DFT results

RbYS2 (R-3m) was studied in DFT-PBE, where its calculated minimum direct band gap equals 2.990 eV.

Within DFT-PBEsol, MnZnAl4Te8 (C2) (-0.5% biaxial strain in the (001) plane) is found to have an average volume per atom of 29.8 Å³ per atom.

the cerium barium niobium oxide CeBa2NbO6 (P4/mmm) was studied in DFT-PBE, where its formation energy from the elements equals -2.98 eV atom⁻¹.

the sodium vanadium sulfide NaV2S4 (P2/m) was studied in DFT-PBEsol, where its density of electronic states g(E) within roughly 0.2 eV on either side of the Fermi level equals 0.564 states/eV per atom and its highest spin moment of any atom equals 0.001 μB.

Within RPBE, Sn2GeSi (R3m) is found to have a min. optical phonon freq. at Γ (imag. as negative) of 49.34 cm⁻¹.

In experiments on MoS2 (R3m) at ambient pressure, the volume is 17.73 Å³/atom (diffraction). Within DFT (LDA), 3R-MoS2 (1 GPa) is found to have an average volume per atom of 16.6 Å³ per atom.

PbZnS2 (R-3m) (-3% biaxial strain in the (0001) plane) was studied in AM05, where its calculated band gap E_g equals 0.76 eV.

SnGeCO (R3m) was studied in PBE+D3(BJ), where its average volume per atom equals 15.1 Å³ per atom.

Within DFT-PBE, Fe3Co4Pt5 intermetallic (Pmmm) is found to have a magnetic moment per atom of 1.48 μB/atom.

As measured, W (Im-3m) has a volume of 15.85 Å³/atom (298 K, diffraction). face-centered cubic W was studied in GFN1-xTB (tight binding), where its average volume per atom equals 16.8 Å³ per atom.

Within DFT-PBEsol, the hafnium molybdenum nitride HfMo3N4 (P-3m1) is found to have a density of electronic states g(E) within roughly 0.2 eV on either side of the Fermi level of 0.362 states/eV per atom.

tetragonal TlInTe2 (I4/mcm) (+4.5% shear strain between [100] and [001]) was studied in PET-OMAD-S (machine-learned potential), where its strain energy E_s equals 2.601 meV/atom and its τ_shear equals 0.581 GPa.